Calculated properties

Formula & Symmetry & Functional & Result & measured \\
\hline
YAuAl3 & I4mm, No. 107 & r2SCAN meta-GGA & electrical resistivity along the a axis at 300 K 15 uOhm cm; resistivity ρc at T = 300 K 27 uOhm cm & - \\
ZrPd2Si2 & I4/mmm & r2SCAN meta-GGA & electrical resistivity along the a axis at 300 K 28 uOhm cm; resistivity ρc at T = 300 K 14 uOhm cm & - \\
Fe8Co & I4/mmm, No. 139 & DFT (PBEsol) & electrical resistivity along the a axis at 300 K 7.2 uOhm cm; resistivity ρc at T = 300 K 7.0 uOhm cm & - \\
ScTe4 & P4/mcc, No. 124 & PBEsol with spin–orbit coupling & electrical resistivity along the a axis at 300 K 35 uOhm cm; resistivity ρc at T = 300 K 760 uOhm cm & - \\
La3NiPt2In3 & P-62m, No. 189 & PBEsol with spin–orbit coupling & electrical resistivity along the a axis at 300 K 100 uOhm cm; resistivity ρc at T = 300 K 49 uOhm cm & - \\
Ta5Al3C & P6_3/mcm, No. 193 & PBEsol with spin–orbit coupling & electrical resistivity along the a axis at 300 K 140 uOhm cm; resistivity ρc at T = 300 K 34 uOhm cm & - \\
Hf2Ni & I4/mcm, No. 140 & r2SCAN meta-GGA & electrical resistivity along the a axis at 300 K 130 uOhm cm; resistivity ρc at T = 300 K 87 uOhm cm & - \\
Sc3As2Te & I4/mmm & r2SCAN meta-GGA & electrical resistivity along the a axis at 300 K 21 uOhm cm; resistivity ρc at T = 300 K 23 uOhm cm & - \\
CaCu5 & P6/mmm, No. 191 & r2SCAN meta-GGA & electrical resistivity along the a axis at 300 K 7.9 uOhm cm; resistivity ρc at T = 300 K 3.9 uOhm cm & - \\
Hf2AlN MAX phase & - & PBEsol with spin–orbit coupling & electrical resistivity along the a axis at 300 K 18 uOhm cm; resistivity ρc at T = 300 K 25 uOhm cm & - \\
YCuIn & P-62m & r2SCAN meta-GGA & electrical resistivity along the a axis at 300 K 45 uOhm cm & - \\
BaZn2Sn2 & P4/nmm, No. 129 & r2SCAN meta-GGA & electrical resistivity along the a axis at 300 K 15 uOhm cm; resistivity ρc at T = 300 K 110 uOhm cm & - \\
Ni3Pt & I4/mmm, No. 139 & DFT (PBEsol) & electrical resistivity along the a axis at 300 K 3.5 uOhm cm; resistivity ρc at T = 300 K 4.0 uOhm cm & - \\
Mg2IrAg2 & I4/mmm, No. 139 & PBEsol with spin–orbit coupling & electrical resistivity along the a axis at 300 K 7.9 uOhm cm; resistivity ρc at T = 300 K 8.1 uOhm cm & - \\
epsilon-Fe3C & - & DFT (PBEsol) & electrical resistivity along the a axis at 300 K 33 uOhm cm; resistivity ρc at T = 300 K 17 uOhm cm & Fe3C (Pnma): resistivity = 100 μΩ cm (polycrystal, 295 K); Fe3C (cementite, Pnma): resistivity = 140 μΩ cm (293 K) \\
Nb5Ni4P4 & I4/m & r2SCAN meta-GGA & electrical resistivity along the a axis at 300 K 58 uOhm cm; resistivity ρc at T = 300 K 46 uOhm cm & - \\